- Sr3Rh4Ge4 (Immm): r2SCAN meta-GGA volume 21.0 Å³/atom
- CsZnCl3 (C2/m): r2SCAN+rVV10 volume 29.9 Å³/atom
- Sc2MgS (R3m): r2SCAN meta-GGA volume 21.9 Å³/atom
- C14H6CoKN2O8 (I4_1/a): r2SCAN+rVV10 volume 10.3 Å³/atom
- Ca2RhAuN (P4/mmm): r2SCAN meta-GGA volume 18.9 Å³/atom
- Sc4PtZn3 (P4/mmm): r2SCAN meta-GGA volume 18.2 Å³/atom
- Ti5Rh4Cu (P4/mmm): r2SCAN meta-GGA volume 14.7 Å³/atom
- Ca2Ni4IrGe3 (P-4m2): r2SCAN meta-GGA volume 16.0 Å³/atom
- Nb6InSb (Pm-3): r2SCAN meta-GGA volume 18.6 Å³/atom
- Zr2AlSe (Cmcm): r2SCAN meta-GGA volume 20.1 Å³/atom
- MgIn3Ga (P-1): r2SCAN meta-GGA volume 23.4 Å³/atom
- Cu3SnBr2F6 (C2/m): r2SCAN+U volume 19.3 Å³/atom
- Ba2CaBiO6 (R-3): r2SCAN meta-GGA volume 16.2 Å³/atom
- RuOBr2 (Immm): r2SCAN+rVV10 volume 20.6 Å³/atom
- CdSnGeBr6 (P-31c): r2SCAN+rVV10 volume 30.8 Å³/atom
- CrRuRh2 (I4/mmm): r2SCAN meta-GGA volume 13.6 Å³/atom
- Cu3AmTe3 (R-3): r2SCAN meta-GGA volume 24.7 Å³/atom
- Fe3PdP2 (Pmc2_1): r2SCAN meta-GGA volume 11.8 Å³/atom
- Tl2MnUSe4 (P2/m): r2SCAN+rVV10 volume 27.3 Å³/atom
- C20H24N4O8 (P-1): r2SCAN+rVV10 volume 8.9 Å³/atom
- NbVIrPt (Pmmm): r2SCAN meta-GGA volume 15.1 Å³/atom
- La4PdO7 (C2/m): r2SCAN meta-GGA volume 15.5 Å³/atom [measured: volume = 15.51 Å³/atom (diffraction)]
- Rb2SeBr4 (I4/mmm): r2SCAN+rVV10 volume 36.6 Å³/atom
- LaMgAgAu (F-43m): r2SCAN meta-GGA volume 23.2 Å³/atom
- FrIBr2 (R-3m): r2SCAN+rVV10 volume 39.5 Å³/atom
- Cs3Cu2CdCl9 (C2/m): r2SCAN+U+rVV10 volume 26.1 Å³/atom
- Sr2CuGe2Si (Fmmm): r2SCAN meta-GGA volume 23.4 Å³/atom
- ScMn2Si2 (I4/mmm): r2SCAN meta-GGA volume 14.7 Å³/atom
- TiAgIn2 (P4/mmm): r2SCAN meta-GGA volume 19.4 Å³/atom
- SrIr2GaGe (P4/nmm): r2SCAN meta-GGA volume 18.8 Å³/atom
- Ti2Nb3Al3 (Pmmm): r2SCAN meta-GGA volume 16.8 Å³/atom
- SrCaSi (P4/nmm): r2SCAN meta-GGA volume 31.3 Å³/atom [measured: SrCaSi (Pnma): volume = 30.63 Å³/atom (diffraction)]